Calculated properties

Within EV93, LaGaH$_{4}$F$_{2}$ [I4/mmm, tetragonal] (at the lattice parameters of LuGaH$_{4}$F$_{2}$) is found to have an average electron effective mass of 0.90 m_0.
Within r²SCAN, In$_{2}$Ga$_{3}$P$_{5}$ [Cm, monoclinic] is found to have an average volume per atom of 22.3 Å³/atom.
Within r²SCAN, Ti$_{3}$Hf$_{3}$C$_{4}$ [P3m1, trigonal] is found to have a D(E) averaged from about 0.2 eV below to about 0.2 eV above E$_{F}$ of 0.360 states/eV per atom.
CuSiO$_{3}$ [R3c, rhombohedral] was studied in mBEEF, where its calculated bandgap equals 0.00 eV. Experiment gives CuSiO3 (dehydrated dioptase, R-3) a band gap of 3.52 eV (powder, 300 K, UV-VIS reflectance).